crystal & space group & system & observed & functional & result \\
\hline
ordered Mg0.5Hg0.5S & R-3m, #166 & - & - & GGA-PBEsol & length of lattice vector a 3.935 angstrom; c-axis length 21.33 angstrom; density 5.035 g/cm³; mean nearest-neighbour distance 2.379 angstrom \\
Ag2PbSnCl6 & R3, #146 & - & - & r²SCAN+SOC & enthalpy of formation -0.96 eV per atom \\
Ta2Ti3C2N3 & P-6m2, #187 & - & - & r²SCAN & cell volume per atom 10.6 Å³ per atom \\
WCo2 & Fd-3m, #227 & - & - & GGA-PBEsol & density of states N(E) averaged over approximately EF ± 0.2 eV 1.603 states/eV per atom; spin polarization near EF -10.59 %; max. atomic spin moment ms 0.217 μB \\
SrHgSi & P6_3/mmc, #194 & - & - & r²SCAN & length of lattice vector a 4.489 angstrom; c-axis length 8.994 angstrom; density 6.692 g/cm³; mean nearest-neighbour distance 2.872 angstrom; shortest Hg–X distance (X in the first shell) 2.592 angstrom; longest Hg bond length in the first coordination shell 2.592 angstrom \\
La2ZnCd & Pmm2 & - & - & SOGGA & density of states N(E) averaged over approximately EF ± 0.2 eV 0.826 states/eV per atom; Fermi velocity averaged over the Fermi surface 3.249 10⁵ m/s \\
TaPt2 & Immm & at 12 GPa & TaPt2 (Cmcm) at ambient pressure: volume = 15.90 Å³/atom (diffraction) & EAM (force field) & cell volume per atom 15.3 Å³ per atom \\
W3MoN4 & P-6m2 & - & - & GGA-PBEsol & enthalpy of formation -0.35 eV per atom \\
MoPt4 & I4/m, #87 & biaxial ε∥ = +1%, (001) plane & - & HSE & density of states N(E) averaged over approximately EF ± 0.2 eV 0.635 states/eV per atom; energy difference ΔE with respect to the unstrained lattice 3.260 meV per atom; average in-plane stress (σxx + σyy)/2 (tensile > 0) 3.505 GPa \\
Rb2ZrI6 & Fm-3m, #225 & - & - & GGA-PBEsol & enthalpy of formation -1.41 eV per atom \\
LuAlTa2O8 & Cmmm, #65 & - & - & HSE & theoretical bandgap 4.07 eV \\
SnPtS2Te2 & P3m1, #156 & biaxial ε∥ = -1%, (0001) plane & - & HSE06+D3(BJ) & cell volume per atom 23.4 Å³ per atom \\
Rh2AuAl & P4/mmm, #123 & - & - & HISS & cell volume per atom 14.3 Å³ per atom \\
HfIrBi & F-43m, #216 & cell parameters taken from HfCoBi & - & GGA-PBEsol & theoretical bandgap 0.66 eV \\
GaAl3AsSb3 & R3m, #160 & - & - & AM05 & theoretical minimum direct energy gap 0.221 eV \\
LiAg3HfSe4 & P-43m & - & - & HSE & cell volume per atom 26.8 Å³ per atom \\